Computed values

We ran DFT-r2SCAN on Li2GeO3 [Imm2] and found that its density is 3.57 g/cm³, its energy above competing phases is 48 meV/atom and its cohesive energy is 4.68 eV/atom. As measured, Li2GeO3 (Cmc21) has a density of 3.5 g/cm³ (single crystal, 293 K, ultrasonic velocity).
We ran DFT-r2SCAN on Al9Ce2C8 [R3m] and found that its formation energy is -0.30 eV per atom.
When NiUS3 [Pnma] is calculated with DFT-r2SCAN, the density is 7.00 g/cm³, the energy above competing phases is 20 meV/atom, the cohesive energy is 5.06 eV/atom and the states at Fermi level is 0.07 per eV per atom.
We ran DFT-r2SCAN on TaSn2 [Fddd] and found that its volume is 22.4 Å³ per atom. Measurements on it find a volume of 22.04 Å³/atom (diffraction).
When CoAs2O7 [C2] is calculated with r2SCAN+U, the formation energy is -1.11 eV per atom.
We ran r2SCAN+rVV10 on MgCN2 [R-3m] and found that its formation energy is -0.79 eV per atom. Experiment gives it a formation enthalpy of -60.3 kcal/mol (298 K).
We ran r2SCAN+rVV10 on FeMnRbS3 [C2/m] and found that its volume is 23.9 Å³ per atom.
When CePO4 [C2/m] is calculated with r2SCAN+U, the formation energy is -3.33 eV per atom. Measurements on CePO4 (P21/c) find a formation enthalpy of -1964 kJ/mol (powder, 298 K, oxide melt solution calorimetry).
We ran r2SCAN+rVV10 on Ba2AsCl [R-3m] and found that its density is 4.45 g/cm³, its energy above competing phases is -17 meV/atom and its cohesive energy is 4.24 eV/atom.
We ran DFT-r2SCAN on RhY5Si4 [P21/m] and found that its net magnetic moment is 0.00 μB per atom.
When LiCr2O4 [Fd-3m] is calculated with r2SCAN+U, the volume is 9.9 Å³ per atom.
We ran r2SCAN+rVV10 on PtRb2As2S6 [P-3] and found that its volume is 24.7 Å³ per atom.